First-principles data

When TiBi<sub>2</sub>BeO<sub>6</sub> (P4mm) is calculated with MACE-MPA-0 (machine-learned potential) (remark: doubtful: it includes the strain energy of another functional's geometry), the enthalpy of formation is -2.10 eV per atom.

When Hf<sub>2</sub>PbBaO<sub>6</sub> (P4/mmm) (shear strain of +3.6% between the [100] and [001] directions) is calculated with HSE06@PBE, the calculated direct gap E<sub>g</sub>,dir is 4.895 eV.

When CaTe<sub>3</sub> (P4/mmm) is calculated with PBEsol, the density ρ is 5.539 g/cm^3, the nearest-neighbor distance averaged over all atoms is 3.137 Å, the unit cell dimension a is 4.437 Å, the c-axis length is 6.441 Å and the d<sub>avg</sub> (Te site to first-shell neighbours) is 3.154 Å.

We ran PBE on PbCd5Se6 (P3m1) (-1.2% biaxial strain in the (0001) plane) and found that its unit cell dimension a is 4.357 Å, its c-axis length is 22.61 Å, its density ρ is 5.552 g/cm^3, its nearest-neighbor distance averaged over all atoms is 2.693 Å, its minimum distance from Pb to its nearest neighbors is 2.903 Å and its first-shell Pb bond distance (max.) is 3.133 Å.

When unstrained AgCl (Fm-3m) is measured, the smallest direct gap is 5.1 eV (roughly, at an unstated temperature, from the absorption edge). When rock-salt silver(I) chloride (Fm-3m) (shear strain of +1.5% between the [001] and [110] directions) is calculated with r2SCAN, the calculated direct gap E<sub>g</sub>,dir is 3.666 eV.

When BiAuTe<sub>2</sub> (P3m1) is calculated with PBE, the enthalpy of formation is -0.01 eV per atom.

When trigonal Se (P3221) (at 1 GPa) is calculated with PBE+D3(BJ), the dilatation ΔV/V is -3.696 %.

When CuPt-ordered GaInSb<sub>2</sub> (+1% uniaxial deformation along [11-20]) is calculated with PBEsol, the strain averaged over the two transverse directions is -0.281 %.

When Ti<sub>3</sub>HfGe<sub>2</sub>Si<sub>6</sub> (P2) (-0.75% isotropic strain within the (001) plane) is calculated with MACE-MPA-0 (machine-learned potential), the volume per atom is 14.9 Å3/atom.

We ran r2SCAN on SnSiO<sub>4</sub> (P321) and found that its average electron effective mass is 0.53 m0.

We ran HSE06@PBE on an ultrathin sheet of gallium(II) telluride (uniaxial strain of +1% in the sheet plane, transverse to the shortest primitive vector) and found that its calculated energy gap is 2.12 eV.

We ran PET-OMat-S (machine-learned potential) on AuMn (Pm-3m) (+1% strain along [001], no Poisson relaxation) and found that its energy relative to the unstrained structure is 0.589 meV atom⁻¹ and its uniaxial stress (+ tensile, − compressive) is 1.095 GPa.

When BiSrBa (Imm2) (-1.2% isotropic strain within the (100) plane) is calculated with PBE, the volume per atom is 42.6 Å3/atom.

We ran PBEsol on NbTaLi<sub>2</sub>O<sub>6</sub> (R-3) (+1% uniaxial deformation along [1-100]) and found that its unit cell dimension a is 5.204 Å, its c-axis length is 13.68 Å, its density ρ is 5.992 g/cm^3, its nearest-neighbor distance averaged over all atoms is 1.984 Å, its minimum distance from Ta to its nearest neighbors is 1.983 Å and its first-shell Ta bond distance (max.) is 1.987 Å.

When CuPt-ordered Ga<sub>2</sub>PAs is calculated with PBEsol (remark: without LO-TO splitting), the maximum zone-center phonon frequency (no LO-TO splitting) is 350 1/cm.

When TiSi<sub>2</sub>O<sub>6</sub> (C222) (P = 3 GPa) is calculated with PBE, the calculated direct gap E<sub>g</sub>,dir is 4.225 eV.

When yttrium orthoaluminate (Imma) is calculated with WC, the average electron effective mass is 0.77 m0.

When SnMgO<sub>2</sub> (P4/nmm) is calculated with SevenNet-l3i5 (machine-learned potential), the volume per atom is 15.7 Å3/atom.

We ran PBEsol on TiHfMg<sub>4</sub>O<sub>8</sub> (C2/m) and found that its volume per atom is 11.2 Å3/atom.

We ran r2SCAN on Ti4S5TeSe2 (Cm) and found that its average distance from the Ti site to its 6 nearest neighbors is 2.507 Å.

When RhV<sub>2</sub>O<sub>5</sub> (Cmcm) is calculated with r2SCAN, the magnetic moment per atom is 0.38 Bohr magnetons per atom.

We ran GW (G₀W₀@PBE) on Zr<sub>3</sub>HfO<sub>8</sub> (P-4m2) and found that its calculated direct gap E<sub>g</sub>,dir is 5.716 eV.

We ran PET-MAD-S 1.6 (machine-learned potential) on cesium lithium chromate (F-43m) (-1.5% isotropic strain within the (111) plane) and found that its lowest zone-center optical phonon frequency (negative if imaginary) is -59.89 1/cm.

We ran PBE on LuFePt (Imma) (on the lattice of GdFePt) and found that its nearest-neighbor distance averaged over all atoms is 2.751 Å and its average distance from the Lu site to its 16 nearest neighbors is 3.168 Å.

When ZrTi3N4 (C2/m) (+3% biaxial strain in the (010) plane, other dimensions held) is calculated with MACE-MPA-0 (machine-learned potential), the energy relative to the unstrained structure is 29.22 meV atom⁻¹ and the avg. in-plane stress (+ = tension) is 14.12 GPa.

When an ultrathin sheet of MoWTe<sub>4</sub> is calculated with LDA+SOC, the calculated energy gap is 0.87 eV.

When ZrO2 (P21/c) is measured, the volume is 11.88 Å³/atom (diffraction). When monoclinic ZrO2 (P21/c) is calculated with rigid-ion Morse (force field), the volume per atom is 11.8 Å3/atom.

When Cu<sub>2</sub>CaGe<sub>2</sub> (I4/mmm) is calculated with SCAN (remark: doubtful: it includes the strain energy of another functional's geometry), the enthalpy of formation is -0.45 eV per atom.

We ran PBE on GaScN<sub>2</sub> (R-3m) (+1% (10-10) biaxial strain, out-of-plane dimension fixed) and found that its static relative permittivity is 61.9.

When Na3Sb (P63/mmc) is measured, the volume is 29.48 Å³/atom (diffraction). When hexagonal sodium antimonide is calculated with PBE, the volume per atom is 29.9 Å3/atom.

When Cd<sub>4</sub>SeTe<sub>3</sub> (Pmm2) (-1.5% isotropic strain within the (100) plane) is calculated with Stillinger-Weber (force field), the energy relative to the unstrained structure is 3.725 meV atom⁻¹ and the avg. in-plane stress (+ = tension) is -1.243 GPa.

We ran PBE on TiHfN<sub>2</sub> (P4/mmm) (-0.8% uniaxial deformation along [110]) and found that its D(E) averaged from about 0.2 eV below to about 0.2 eV above E<sub>F</sub> is 0.406 states/eV per atom, its Fermi velocity averaged over the Fermi surface is 7.410 10⁵ m/s, its energy relative to the unstrained structure is 1.216 meV atom⁻¹ and its uniaxial stress (+ tensile, − compressive) is -4.604 GPa.